Crystal; Space group; Case; Functional; Remark; Result; experimental value
monoclinic Ge2SeTe; Cm; (010) in-plane biaxial strain of -1%; DFT-LDA; -; calculated direct gap E_g,dir 0.431 eV; -
cubic NbW; Pm-3m; -; PET-MAD-S 1.6 (machine-learned potential); without LO-TO splitting; highest-frequency Γ mode without LO–TO splitting 187 cm-1; -
cubic AgSn3; Pm-3m; -; DFT (PBE); -; "a 4.670 Å; D_calc 7.566 g cm⁻³; ⟨d_NN⟩ 3.302 Å; minimum first-shell distance around Sn 3.302 Å; longest Sn bond length in the first coordination shell 3.302 Å"; -
face-centered cubic Sc; -; -; DFT (PBE); -; cell volume per atom 24.7 Å3/atom; volume = 23.41 Å³/atom (diffraction)
monoclinic Al2InN4Y; Cm; -; DFT (PBEsol); -; electron effective mass 0.22 m₀; -
monoclinic Cd3STe2; Cm; (001) in-plane biaxial strain of +2.4%; r2SCAN meta-GGA; -; cell volume per atom 32.6 Å3/atom; -
tetragonal Cd4MgS4Se; I-4m2; -; PET-OMAD-S (machine-learned potential); -; C44 23.66 GPa; -
AlB3P4; Imm2; -; GFN1-xTB (tight binding); "doubtful: it relaxed to a cell whose proportions differ from the given one's by over 8%; without LO-TO splitting"; highest-frequency Γ mode without LO–TO splitting 970 cm-1; -
monoclinic CNNbTi; Cm; (001) in-plane biaxial strain of +1.5%; r2SCAN meta-GGA; -; cell volume per atom 10.7 Å3/atom; -
tetragonal Cd4SeTe3; P-4m2; in the Hg4SeTe3 lattice; MACE-MPA-0 (machine-learned potential); -; "C44 17.72 GPa; Voigt-Reuss-Hill Poisson ratio ν_VRH 0.331; polycrystalline longitudinal sound velocity 3.023 km s⁻¹; transverse wave speed c_T in a polycrystalline solid 1.518 km s⁻¹; θ_D from elastic constants 154.2 K"; -
rock-salt CaS; -; (111) in-plane biaxial strain of +1.2%; DFT (PBE); -; "E_strain 2.289 meV/atom; average in-plane stress (σ_xx + σ_yy)/2 (tensile > 0) 1.305 GPa"; -
cubic CuZr; Pm-3m; (001) in-plane biaxial strain of -0.75%; TPSS; -; "D(E) averaged from about 0.2 eV below to about 0.2 eV above E_F 1.364 states/eV per atom; Fermi velocity averaged over the Fermi surface 2.995 10⁵ m/s"; -
orthorhombic Al5AsP4; Imm2; -; PBE+D3(BJ); -; m_h* (harmonic average over directions) 0.441 m₀; -
zinc-blende MnN; -; (110) in-plane biaxial strain of -2%; PET-OMat-S (machine-learned potential); -; min. optical phonon freq. at Γ (imag. as negative) 556.6 cm-1; -
tetragonal GeSi9; I-4; -; MACE-MPA-0 (machine-learned potential); without LO-TO splitting; highest-frequency Γ mode without LO–TO splitting 414 cm-1; -
monoclinic CGe3Si8; Cm; under uniaxial strain of -4.5% in the [100] direction; r2SCAN meta-GGA; -; "longest C bond length in the first coordination shell 2.128 Å; average lateral strain 1.127 %"; -
rhombohedral AlGaPSb; R3m; +2% (0001) biaxial strain, out-of-plane dimension fixed; DFT (PBE); without LO-TO splitting; highest-frequency Γ mode without LO–TO splitting 335 cm-1; -
monoclinic GePd8Si7; Pm; -; PET-OMat-S (machine-learned potential); -; cell volume per atom 15.3 Å3/atom; -
Ni3Pd; Cmmm; -; PET-OMat-S (machine-learned potential); -; cell volume per atom 12.2 Å3/atom; -
cubic perovskite KNbO3; -; (001) in-plane biaxial strain of +1.5%; DFT (PBE); -; cell volume per atom 13.4 Å3/atom; unstrained KNbO3 (P4mm): volume = 12.98 Å³/atom (diffraction)
tetragonal HfO2PbS; P4/mmm; under an applied pressure of 12 GPa; HSE06 hybrid DFT; -; calculated direct gap E_g,dir 1.712 eV; -
monoclinic GeNiPt; Pm; (010) in-plane biaxial strain of -0.8%; PET-OMat-S (machine-learned potential); -; cell volume per atom 14.3 Å3/atom; -
orthorhombic NiO3Te; Pnma; -; PBE+U; -; net spin moment 0.00 μ_B/atom; -
GaSbSe3; -; sheet; DFT (PBE); -; vacuum work function 4.03 eV; -
rhombohedral CaF4Sr; R-3m; (0001) in-plane biaxial strain of +3%; DFT (PBEsol); without LO-TO splitting; highest-frequency Γ mode without LO–TO splitting 323 cm-1; -
monoclinic Nb2O8TiV; Cm; (001) in-plane biaxial strain of -2.4%; HSE06 hybrid DFT; -; net spin moment 0.17 μ_B/atom; -
tetragonal FeO12Pb4RuTa2; I4/mmm; -; DFT (PBEsol); -; cell volume per atom 12.7 Å3/atom; -
SiSn; R3m; -; MACE-MPA-0 (machine-learned potential); -; cell volume per atom 27.3 Å3/atom; -
Ag; -; -; DFT (PBE); -; "C44 41.52 GPa; Voigt-Reuss-Hill Poisson ratio ν_VRH 0.362; polycrystalline longitudinal sound velocity 3.560 km s⁻¹; transverse wave speed c_T in a polycrystalline solid 1.655 km s⁻¹; θ_D from elastic constants 212.3 K"; C44 = 45.4 GPa (cubic, 298 K), Poisson's ratio = 0.37 (fcc, annealed), longitudinal speed of sound = 3700 m/s, or 3.7 km/s (298 K, approximate typical value), transverse speed of sound = 1.6 km/s (0.99 fine), Debye temperature = 225 K (fcc, bulk value)
CrP; Fm-3m; -; DFT (PBEsol); -; "spin polarization near the Fermi level 40.67 %; largest local magnetic moment (spin contribution) 2.439 Bohr magnetons; relative energy E_rel (reference: Pnma structure) 478.0 meV/atom"; -
monoclinic Hf2O8SiZr; Cm; under an applied pressure of 7.5 GPa; DFT (PBE); doubtful; electron effective mass 2.82 m₀; -
rhombohedral CCaNSb; R3m; -; HSEsol; -; calculated direct gap E_g,dir 1.245 eV; -